Simulation summary

According to LDA, B1 Ga1 P2 (P3m1) (remark: doubtful: the gap is so narrow that the bands may be inverted) has a hole effective mass (harmonic mean over directions) of 0.317 m_0.

At the PBEsol level, B1 NaBr shows a C44 of 9.19 GPa, a Poisson's ratio from the Hill-averaged bulk and shear moduli of 0.264, a longitudinal wave velocity of the polycrystalline aggregate of 3.414 km s⁻¹, a transverse sound velocity vt of the polycrystalline aggregate of 1.932 km s⁻¹ and a Debye temperature ΘD from the average sound velocity of 216.3 K. Experiment gives it a C44 of 9.98 GPa (300 K), a Poisson's ratio of 0.26 (cubic, polycrystal, 293 K), a longitudinal speed of sound of 3.284 km/s (298 K), a transverse speed of sound of 1.928 km/s (rock salt, 298 K, Hill average of single-crystal elastic constants, ultrasonic pulse) and a Debye temperature of 225 K (measured at about half the Debye temperature).

According to PBEsol, Al2 Ru1 (I4/mmm) has a C33 of 287.9 GPa, a C44 of 174.6 GPa, a maximum phonon frequency at Γ (simulation cell) of 449.2 1/cm, a Poisson's ratio from the Hill-averaged bulk and shear moduli of 0.209, a longitudinal wave velocity of the polycrystalline aggregate of 7.494 km s⁻¹ and a transverse sound velocity vt of the polycrystalline aggregate of 4.545 km s⁻¹.

At the PBEsol level, Ca1 Ge2 Ni2 (I4/mmm) shows a C33 of 152.3 GPa, a C44 of 44.89 GPa, a Poisson's ratio from the Hill-averaged bulk and shear moduli of 0.316, a longitudinal wave velocity of the polycrystalline aggregate of 4.967 km s⁻¹, a transverse sound velocity vt of the polycrystalline aggregate of 2.574 km s⁻¹ and a Debye temperature ΘD from the average sound velocity of 339.6 K.

At the PBE+D4 level, Ba2 Ca1 N2 (I4/mmm) shows a volume of 25 Å³/atom.

At the PET-OMat-S (machine-learned potential) level, NiAgRh2 (I4/mmm) shows a volume of 14 Å³/atom.

At the r2SCAN level, C1 Ta1 Ti1 (P3m1) (same cell size and shape as TaVC) shows an ab-plane ρ × λ of 7.900 10⁻¹⁶ Ω m² and a ρ0λ along c of 8.455 10⁻¹⁶ Ω m².

According to PBEsol, wurtzite ZnO (P63mc) has a GH of 40.77 GPa, a Young's modulus E in the Hill approximation of 111.8 GPa, a C11 of 204.0 GPa, a C12 of 123.8 GPa and a C13 of 109.4 GPa. In the lab, ZnO (P63mc) shows a shear modulus of 44.2 GPa, a Young's modulus of 122 GPa (single crystal), a C11 of 207 GPa (300 K), a C12 of 117.7 GPa (300 K) and a C13 of 105.1 GPa (single crystal, 300 K).